{"formula": "BiPO4", "sg": "Cmcm", "xc": "r²SCAN", "volume [A^3/atom]": 13.4, "lab value": "BiPO4 (P21/m): volume = 13.44 Å³/atom (diffraction)"}
{"formula": "Hf2VS6", "sg": "C2/m", "xc": "PBE+D3(BJ)", "volume [A^3/atom]": 20.0}
{"formula": "ordered AlP0.5Sb0.5", "sg": "Pm", "xc": "r²SCAN", "volume [A^3/atom]": 24.6}
{"formula": "fcc Ca", "sg": "Fm-3m", "xc": "PET-OMAD-S (machine-learned potential)", "volume [A^3/atom]": 40.5, "lab value": "volume = 43.93 Å³/atom (298 K, diffraction)"}
{"formula": "fcc Ti", "xc": "GGA-PBEsol", "volume [A^3/atom]": 16.7, "lab value": "Ti (P63/mmc): volume = 17.66 Å³/atom (diffraction)"}
{"formula": "ordered Zr0.5Ti0.5O2", "sg": "P21212", "xc": "optB88-vdW", "volume [A^3/atom]": 11.6}
{"formula": "ZrSiC2", "sg": "P63mc", "xc": "MACE-MPA-0 (machine-learned potential)", "volume [A^3/atom]": 13.3}
{"formula": "CuO", "sg": "P42/mmc", "xc": "SevenNet-l3i5 (machine-learned potential)", "volume [A^3/atom]": 11.1, "lab value": "CuO (C2/c): volume = 9.85 Å³/atom (diffraction)"}
{"formula": "ordered Sn0.5Si0.5O2", "sg": "C2221", "xc": "vdW-DF2", "volume [A^3/atom]": 16.0}
{"formula": "Ba3CdFe2O6", "sg": "C2/m", "xc": "GGA-PBE", "volume [A^3/atom]": 16.4}
{"formula": "ReMoWO9", "sg": "P3m1", "xc": "DFT-LDA", "volume [A^3/atom]": 13.4}
{"formula": "Ni3Fe", "sg": "I4/mmm", "xc": "GGA-PBEsol", "volume [A^3/atom]": 10.6, "lab value": "Ni3Fe (Pm-3m): volume = 11.14 Å³/atom (diffraction)"}